According to r²SCAN+rVV10, a (331)-oriented surface of cubic Hf₂IrOs [#225] has an electron work function of 4.2 eV.

At the HSEsol level, orthorhombic silver selenate (Ag₂SeO₄) [#70] shows a cell volume per atom of 14 Å3/atom. Experimentally, it has a volume of 14.60 Å³/atom (diffraction).

At the r²SCAN level, a (112)-oriented surface of orthorhombic B₂CoFe [#26] shows a surface formation energy of 2.4 J/m².

According to r²SCAN+U, orthorhombic Dy₂FeN₃ [#71] has a mass density of 9.23 g cm⁻³.